Compound	Space group	Case	experiment	Method	Remark	Result
monoclinic Mg<sub>2</sub>GeSiO<sub>6</sub>	P2<sub>1</sub>/c	neutral missing Ge atom, periodic cell with 40 atoms	-	LMBJ	-	total magnetic moment per cell 4 μ_B; largest atomic spin magnetic moment 0.751 μ_B
tetragonal Sr<sub>2</sub>Rh<sub>3</sub>PdGe<sub>4</sub>	P-4m2	neutral missing Ge atom (site 2 of 3), periodic cell with 30 atoms	-	DFT-PBEsol	-	density of states N(E) averaged over approximately E<sub>F</sub> ± 0.4 eV 0.618 states/eV per atom
orthorhombic PtCu<sub>5</sub>Zn<sub>6</sub>	Immm	(001) surface, 11.5 Å thin film	-	DFT-HSE06	-	density of states N(E) averaged over approximately E<sub>F</sub> ± 0.2 eV 0.296 states/eV per atom
CaAuAl	P4/nmm	-	-	DFT-r2SCAN	-	calculated band gap 0.00 eV
hexagonal YPtSn	P-62m	(10-10) surface, 12.9 Å thin film	-	DFT-PBEsol	-	surface energy per unit area 1.45 J/m^2
IrGeSe	-	(001) film, about 14 Å thick (on the ordered crystal's own axes)	-	DFT-HSE06	-	workfunction 4.74 eV
Pb4SSeTe2	Pm	neutral S-on-Se antisite, 32-atom cell, from the pure elements	-	DFT (LDA)	doubtful: it includes the strain energy of another functional's geometry	formation energy E<sub>f</sub> -0.01 eV
trigonal Hf<sub>3</sub>GeCN	P-3m1	As dopant on a Ge site, substitution level 1/6	-	DFT-HSE06	-	density of states N(E) averaged over approximately E<sub>F</sub> ± 0.4 eV 0.285 states/eV per atom
C14 YRu<sub>2</sub>	-	(10-10) surface, 13.5 Å thin film	-	DFT-HSE06	-	density of states N(E) averaged over approximately E<sub>F</sub> ± 0.2 eV 0.679 states/eV per atom
Ta2N	P-31m	B substituting for N (site 2 of 2), 1 in 9	-	DFT-PBEsol	-	density of states N(E) averaged over approximately E<sub>F</sub> ± 0.4 eV 0.316 states/eV per atom
hexagonal Nb<sub>2</sub>CP	P6<sub>3</sub>/mmc	-	-	DFT-r2SCAN	-	calculated band gap 0.00 eV
monoclinic TaNbGe<sub>4</sub>	C2/m	neutral Ta-on-Nb antisite, periodic cell with 48 atoms	-	HISS	-	density of states N(E) averaged over approximately E<sub>F</sub> ± 0.4 eV 0.224 states/eV per atom
BeCu2I4	I-42m	(101) surface, 5.3 Å film	-	SG4	doubtful: it includes the strain energy of another functional's geometry	surface energy per unit area 0.08 J/m^2
hexagonal NbAu<sub>2</sub>	P6/mmm	(11-20) surface, 6.9 Å thin film	-	r2SCAN+SOC	-	workfunction 5.09 eV
cinnabar (HgS)	P3<sub>2</sub>21	Ge dopant on a S site, substitution level 1/12	-	DFT (LDA)	-	calculated HOMO-LUMO gap 0.000 eV
AlB2-type MgB2	P6/mmm	(10-11) surface, 10.6 Å film	bulk MgB2 (P6/mmm): band gap 0 eV (a metal, no gap)	DFT-HSE06	-	calculated band gap 0.00 eV
V3Mo2	R-3m	-	-	r2SCAN+SOC	-	density of states N(E) averaged over approximately E<sub>F</sub> ± 0.2 eV 0.833 states/eV per atom
cubic SrPo	Fm-3m	-	-	DFT-r2SCAN	-	formation energy from the elements -1.78 eV/atom
hexagonal Y<sub>3</sub>InO	P6<sub>3</sub>/mmc	neutral interstitial H atom, 30-site supercell, all Δμ = 0 relative to the elemental phases	-	DFT (LDA)	doubtful: it includes the strain energy of another functional's geometry	formation energy E<sub>f</sub> -1.23 eV
cubic Sn<sub>6</sub>SiO<sub>8</sub>	F-43m	Se dopant on a Sn site, x_Se = 8.33%	-	DFT-HSE06	doubtful: the cell's symmetry or starting geometry may have kept it from a lower structure	calculated widest DOS gap near the Fermi level E<sub>F</sub> 1.881 eV; calculated HOMO-LUMO gap 1.881 eV
CoCu	R-3m	-	-	TASK	-	density of states N(E) averaged over approximately E<sub>F</sub> ± 0.2 eV 0.431 states/eV per atom; average electron speed at the Fermi level 6.293 10⁵ m/s; spin polarization near E<sub>F</sub> -42.44 %; largest atomic spin magnetic moment 1.864 μ_B
trigonal YPt<sub>2</sub>B	P3<sub>2</sub>12	Pd dopant on a Pt site, substitution level 1/18	-	r2SCAN+rVV10	-	ΔE<sub>sub</sub> 0.55 eV
Ti5V7	P-3m1	(10-10) surface, 12.9 Å film	-	PET-OMat-S (machine-learned potential)	-	surface energy per unit area 1.90 J/m^2
In3Al2As5	C2/m	-	-	DFT-HSE06	-	density of states N(E) averaged over approximately E<sub>F</sub> ± 0.4 eV 0.371 states/eV per atom